Simulation summary

When orthorhombic GeSiO₄ (Cmmm, no. 65) is calculated with r2SCAN, the Debye temperature from elastic constants is 943.5 K.

When tetragonal Ir₂Au (I4/mmm, no. 139) (constrained to the Ir₂Pt lattice) is calculated with HSE06, the computed bandgap energy is 0.0 eV.

When tetragonal Ca₄CoCuAg₂N₂ (I4/mmm, no. 139) is calculated with HSE06, the formation energy from the elements is -0.4 eV per atom.

We ran EAM (force field) on trigonal TaMo₅ (P3̄m1, no. 164) and found that its Hill-averaged shear modulus GH is 114.1 GPa, its E_VRH is 298.4 GPa, its elastic constant C11 is 408.1 GPa, its elastic constant C12 is 181.4 GPa, its elastic constant C13 is 184.7 GPa and its elastic constant C33 is 406.0 GPa.

When monoclinic Ba₄RhAsBrCl (P2/m, no. 10) (under uniaxial strain of -1% in the [010] direction) is calculated with r2SCAN, the lowest zone-center optical phonon frequency (negative if imaginary) is 27.39 cm^-1.

When tetragonal PdPtAgGa (I4/mmm, no. 139) (-2% equibiaxial strain in (001)) is calculated with r2SCAN+D3(BJ)+SOC, the atomic volume is 15 Å³ per atom.

When orthorhombic Sc₄Zn₃CdSn₄ (Imm2, no. 44) is calculated with PET-OMAD-S (machine-learned potential), the lowest zone-center optical phonon frequency (negative if imaginary) is -51.91 cm^-1.

We ran optB88-vdW on monoclinic AuAsTe₄ (C2/m, no. 12) (at 6 GPa) and found that its computed bandgap energy is 0.0 eV.

We ran SOGGA on trigonal HgCd₅S₂Te₄ (P3m1, no. 156) and found that its atomic volume is 31 Å³ per atom.

When BaAg2TiF8 (P2/m) is calculated with PBEsol, the Debye temperature from elastic constants is 202.6 K.

When orthorhombic GeTe₂ (Pbcn, no. 60) is calculated with LDA, the atomic volume is 28 Å³ per atom.

When chalcopyrite MgSiN2 (I-42d) (+1.5% uniaxial strain along [110]) is calculated with PBEsol, the computed direct band gap is 3.547 eV. In experiments on MgSiN2 (Pna21), the smallest direct gap is 6.35 eV (film, optical transmittance).

When rhombohedral RhAl₃S₆ (R3̄, no. 148) (under uniaxial strain of +1.6% in the [0001] direction) is calculated with PBEsol (remark: without LO-TO splitting), the ω_max(Γ) is 396 cm^-1.

When monoclinic Ca₂InSbO₆ (C2/m, no. 12) is calculated with HSE06, the computed bandgap energy is 3.9 eV. In the lab, Ca2InSbO6 (P21/c) shows a band gap of 4.5 eV (powder, diffuse reflectance).

When hexagonal KAgTe (P6̄2m, no. 189) is calculated with LDA, the computed bandgap energy is 0.0 eV.

When orthorhombic PbZn₄Se₅ (Imm2, no. 44) is calculated with PBEsol (remark: without LO-TO splitting), the ω_max(Γ) is 222 cm^-1.

When tetradymite-type Sb₂SeTe₂ (at 4 GPa) is calculated with LDA, the lowest zone-center optical phonon frequency (negative if imaginary) is 59.59 cm^-1.

When orthorhombic Mg₂Cd₂SeTe₃ (Amm2, no. 38) is calculated with TASK, the electron effective mass is 0.22 m₀.

We ran PBEsol on cubic RbTcF₆ (Fm3̄m, no. 225) (+1% equibiaxial strain in (110)) (remark: without LO-TO splitting) and found that its ω_max(Γ) is 658 cm^-1.

When rhombohedral LaAlO3 (R-3c) is calculated with r2SCAN+D3(BJ)-ATM (remark: without LO-TO splitting), the ω_max(Γ) is 775 cm^-1.

We ran r2SCAN on cubic AcSCl (F4̄3m, no. 216) (-0.5% equibiaxial strain in (111)) and found that its energy relative to the unstrained structure is 0.340 meV per atom and its half-trace of the in-plane stress tensor (compression negative) is -0.374 GPa.

We ran r2SCAN on monoclinic FeCo₂Ni₅ (P2/m, no. 10) and found that its atomic volume is 11 Å³ per atom.

We ran vdW-DF3-opt2 on CaLaAlGaSi2 (C2/m) and found that its average DOS within approximately ±0.4 eV of the Fermi level is 0.438 states/eV per atom.

We ran PET-OMat-S (machine-learned potential) on tetragonal CuGa₃Bi₂Se₂ (P4̄m2, no. 115) and found that its Hill-averaged shear modulus GH is 20.67 GPa, its E_VRH is 53.46 GPa, its elastic constant C11 is 76.97 GPa, its elastic constant C12 is 22.56 GPa, its elastic constant C13 is 34.17 GPa and its elastic constant C33 is 53.79 GPa.